First-principles data

[PET-MAD-S 1.6 (machine-learned potential)] K2PtF4 (No. 123): bulk modulus = 25 GPa
[DFT (PBEsol)] MgIn3 (Pm-3m): density of states within about 0.2 eV of the Fermi energy = 0.390 states/eV per atom, average band velocity magnitude at EF = 12.69 10⁵ m/s, Voigt–Reuss–Hill shear modulus = 9.55 GPa, Hill Young's modulus EH = 26.79 GPa, C11 = 55.67 GPa, C12 = 41.00 GPa
[r²SCAN+SOC] Zr3AlCN (No. 164): calculated energy gap = 0.00 eV
[DFT (PBEsol)] 33R-SiC (R3m): atomic volume = 10.3 Å3/atom [lab value: SiC (P3m1): volume 10.35 Å³/atom (diffraction)]
[r2SCAN meta-GGA] Hf3ZrO8 (No. 121): formation energy from the elements = -3.85 eV/atom
[evGW0@PBEsol] Na2LiBrI2 (No. 63): calculated energy gap = 5.84 eV
[GW (G0W0@PBEsol)] SbN9 (No. 148), at p = 6 GPa: calculated smallest direct gap = 3.566 eV
[GLLB-SC] Hf2ZrTiS8 (No. 6) (remark: doubtful): conduction-band effective mass = 0.76 m_e
[GFN1-xTB (tight binding)] Sn9Si (R3m), +3% biaxial strain in the (0001) plane: atomic volume = 34.1 Å3/atom
[HSE06 hybrid DFT] Na3In3SeS5 (No. 157), at p = 2 GPa: calculated energy gap = 2.91 eV
[TASK] LaTiBiO6 (No. 149) (remark: doubtful): directional harmonic mean hole mass ⟨1/mh*⟩⁻¹ = 4.633 m_e
[rMS-RPBEl] Ti2Ga (No. 194): formation energy from the elements = -0.44 eV/atom [lab value: formation enthalpy -117 kJ/mol (give or take 0.015, by high-temperature direct synthesis calorimetry)]
[HSE06 hybrid DFT] GeSi5C6 (No. 25): calculated smallest direct gap = 2.214 eV
[r2SCAN meta-GGA] TaTi2Fe3Co3Si3 (No. 44): formation energy from the elements = -0.50 eV/atom
[CHGNet 0.3.0 (machine-learned potential)] Sc6NiRu2Ir3 (No. 12), uniaxial [010] strain of +1%: frequency of the lowest Γ-point optical mode (negative values denote imaginary frequencies) = -30.98 cm-1
[HISS+SOC] ZrAl2Si (I4/mmm): calculated energy gap = 0.00 eV
[PET-OMat-S (machine-learned potential)] TaNbAgNi (No. 99): atomic volume = 16.3 Å3/atom
[MS0] Ti6C (No. 162): atomic volume = 15.9 Å3/atom
[OFR2] NiCu3Mg2 (P-3m1): formation energy from the elements = 0.17 eV/atom
[r2SCAN meta-GGA] Y2PdAg (P4/mmm), -2% biaxial strain in the (110) plane: frequency of the lowest Γ-point optical mode (negative values denote imaginary frequencies) = 77.71 cm-1
[DFT (PBEsol)] Sr2OIBr (No. 46): calculated energy gap = 3.43 eV
[DFT (PBEsol)] TaAgGa (P4/nmm): bulk modulus = 134 GPa
[r2SCAN meta-GGA] In3Ga2P2Sb3 (No. 5): shortest Sb–neighbor distance in the first coordination shell = 2.646 angstrom, d_max from Sb to its first coordination shell = 2.829 angstrom
[optB86b-vdW] YC8 (P6/mmm): density of states within about 0.2 eV of the Fermi energy = 0.189 states/eV per atom